| formula | symmetry | case | theory | remark | volume per atom [A^3/atom] | lab value |
|---|---|---|---|---|---|---|
| WS3 | Pm-3m | - | PET-MAD-S 1.6 (machine-learned potential) | - | 25.3 | - |
| Ag4CuAuIn2 | Pmm2 | - | r2SCAN | - | 17.7 | - |
| intermetallic PtAg | P-6m2 | +1.5% strain applied along the [0001] axis | r2SCAN | - | 16.2 | - |
| W2SeTe3 | Pm | - | r2SCAN+D3(BJ) | - | 24.9 | - |
| Bi2TaNbO8 (bismuth tantalum niobium oxide) | Pm | +1.5% strain applied along the [100] axis | PBEsol | - | 14.1 | - |
| wurtzite GaAs | P63mc | -2.25% uniaxial strain along [11-20] | bond-order (force field) | - | 22.5 | unstrained GaAs (F-43m): volume = 22.59 Å³/atom (diffraction) |
| zinc-blende gallium(III) nitride | - | - | PET-OMAD-S (machine-learned potential) | - | 11.4 | GaN (P63mc): volume = 11.52 Å³/atom (diffraction) |
| Sn3Si7C2 | P3m1 | P = 8 GPa | PBE | - | 19.7 | - |
| intermetallic Ti2NbCo9 | Cmmm | +1.2% strain applied along the [100] axis | PBEsol | - | 11.2 | - |
| BaCaGa4O8 (barium calcium gallium oxide) | Imm2 | ε_biax = +1% in the (001) plane | PBEsol | - | 14.0 | unstrained BaCaGa4O8 (Imm2): volume = 14.01 Å³/atom (293 K, diffraction) |
| Gd2SnSi2 (gadolinium tin silicide) | P4/mbm | - | PBE+U | - | 22.8 | - |
| fluorite magnesium fluoride | - | -3% strain applied along the [110] axis | PBE | - | 10.3 | unstrained MgF2 (P42/mnm): volume = 10.88 Å³/atom (diffraction) |
| Sr2HgMoO6 (strontium mercury molybdenum oxide) | Fm-3m | P = 7.5 GPa | AM05 | - | 13.7 | - |
| intermetallic Pd2Au | P6_3/mmc | P = 6 GPa | SevenNet-l3i5 (machine-learned potential) | - | 16.1 | - |
| ScAlN2 (scandium aluminum nitride) | R-3m | - | LDA | - | 9.5 | - |
| RbKZn2F6 (rubidium potassium zinc fluoride) | Fm-3m | - | vdW-DF2 | - | 14.9 | - |
| TiCr3Al2C2 (titanium chromium aluminum carbide) | P3m1 | - | PBE | - | 11.8 | - |
| high quartz (silicon dioxide) | - | ε_biax = +2% in the (11-20) plane | PBE | - | 14.5 | unstrained SiO2 (P6222): volume = 13.23 Å³/atom (diffraction) |
| Rb2AgMn3F12 | R-3m | - | PBE+U | - | 16.5 | - |
| ZnNi2O4 spinel | - | ε_biax = -1% in the (111) plane | PBEsol | - | 9.6 | - |
| beta-AlPt | - | - | SevenNet-l3i5 (machine-learned potential) | - | 14.8 | - |
| HgRuP2 (mercury ruthenium phosphide) | R3m | P = 3 GPa | r2SCAN | - | 20.1 | - |
| Tm6Ni2Sb (thulium nickel antimonide) | Immm | - | PBE | - | 24.4 | - |
| In2SeS | Pmn2_1 | - | LDA | doubtful: it relaxed to a cell whose proportions differ from the given one's by over 8% | 23.7 | - |
| Mg2TiSiO6 | R3 | - | RPBE | - | 10.1 | - |
| Al4P2AsSb | Cm | - | GFN1-xTB (tight binding) | - | 22.1 | - |
| Cd2SeTe | P2 | - | MACE-MPA-0 (machine-learned potential) | - | 29.3 | - |
| spinel silicon nitride | - | - | revPBE+D3(BJ) | - | 8.1 | Si3N4 (P63/m): volume = 10.39 Å³/atom (200 K, diffraction) |
| TaMoS3Se | P3m1 | - | PBE+D3(BJ) | - | 18.6 | - |
| Na4Br3Cl | Pm-3m | P = 1.5 GPa | BLYP | - | 26.0 | - |
| Ga3YN4 (gallium yttrium nitride) | Cm | - | MACE-MPA-0 (machine-learned potential) | - | 13.2 | - |
| rhenium trioxide | P6_322 | ε_biax = -3% in the (0001) plane | MACE-MPA-0 (machine-learned potential) | - | 11.5 | unstrained ReO3 (Pm-3m): volume = 13.02 Å³/atom (diffraction) |